We ran DFT-r2SCAN on BaFe4B4 (space group P42/n, tetragonal) and found that its volume is 12 Å³/atom. When ZrRu2IrB (space group P4/mmm, tetragonal) is calculated with DFT-r2SCAN, the volume is 14 Å³/atom. We ran DFT-r2SCAN on Ce2PdPtP2 (space group P-6m2, hexagonal) and found that its volume is 20 Å³/atom. When TiRh8Sn2 (space group Immm, orthorhombic) is calculated with DFT-r2SCAN, the volume is 16 Å³/atom. We ran DFT-r2SCAN on ordered Hf1.5Ti0.5CSe (space group P3m1, trigonal) and found that its volume is 15 Å³/atom. We ran DFT-r2SCAN on Ba2In (space group I4/mmm) and found that its volume is 49 Å³/atom. We ran DFT-r2SCAN on ScZr2In3 (space group Cmmm, orthorhombic) and found that its volume is 22 Å³/atom. We ran DFT-r2SCAN on ZrVPt6 (space group P4/mmm, tetragonal) and found that its volume is 16 Å³/atom. We ran DFT-r2SCAN on Fe2Rh5Zn (space group I4/mmm) and found that its volume is 13 Å³/atom. When SrMn2C2 (space group I4/mmm, tetragonal) is calculated with DFT-r2SCAN, the volume is 13 Å³/atom. When CuMgP2O7 (space group P-1, triclinic) is calculated with r2SCAN+U, the volume is 11 Å³/atom. When HoNiGa2 (space group Cmcm, orthorhombic) is calculated with DFT-r2SCAN, the volume is 17 Å³/atom. When TaNbGe (space group Pnma, orthorhombic) is calculated with DFT-r2SCAN, the volume is 17 Å³/atom. We ran r2SCAN+rVV10 on LaHfSb (space group I4/mmm, tetragonal) and found that its volume is 28 Å³/atom. We ran DFT-r2SCAN on Y2IrPd (space group P4/mmm) and found that its volume is 21 Å³/atom. We ran DFT-r2SCAN on Ir4PdGa5 (space group P4/mmm, tetragonal) and found that its volume is 14 Å³/atom. We ran r2SCAN+rVV10 on Tl2TiBr2Cl4 (space group C2/m, monoclinic) and found that its volume is 27 Å³/atom. When La4Ni2Cu (space group Cc, monoclinic) is calculated with DFT-r2SCAN, the volume is 26 Å³/atom. We ran DFT-r2SCAN on Y4Fe4In (space group C2/m, monoclinic) and found that its volume is 22 Å³/atom. When CsGa7 (space group R-3m, rhombohedral) is calculated with DFT-r2SCAN, the volume is 23 Å³/atom. Measurements on it find a volume of 22.97 Å³/atom (diffraction). When AgNi4S8 (space group F-43m, cubic) is calculated with DFT-r2SCAN, the volume is 17 Å³/atom. We ran DFT-r2SCAN on Mg2Au5Ga (space group Pbam, orthorhombic) and found that its volume is 17 Å³/atom. When La7Pt2S2 (space group Imm2, orthorhombic) is calculated with DFT-r2SCAN, the volume is 29 Å³/atom. We ran DFT-r2SCAN on CaNi3AlB (space group P6/mmm, hexagonal) and found that its volume is 13 Å³/atom. We ran DFT-r2SCAN on Sc2ZrAu3 (space group P2/m, monoclinic) and found that its volume is 20 Å³/atom. We ran DFT-r2SCAN on PtCu5Zn4 (space group C2/m, monoclinic) and found that its volume is 13 Å³/atom. When PbRu2O6 (space group P-31m, trigonal) is calculated with DFT-r2SCAN, the volume is 14 Å³/atom. When Y2Cu4Ge3Si (space group P-4m2) is calculated with DFT-r2SCAN, the volume is 16 Å³/atom. When Ra2Fe(HP2O7)(P2O7) (space group P1, triclinic) is calculated with r2SCAN+U, the volume is 13 Å³/atom. When RhSF (space group P21/c, monoclinic) is calculated with DFT-r2SCAN, the volume is 14 Å³/atom. When La2GdSbO7 (space group Imma, orthorhombic) is calculated with DFT-r2SCAN, the volume is 15 Å³/atom. We ran r2SCAN+rVV10 on La6As2SeS3 (space group C2/m) and found that its volume is 27 Å³/atom.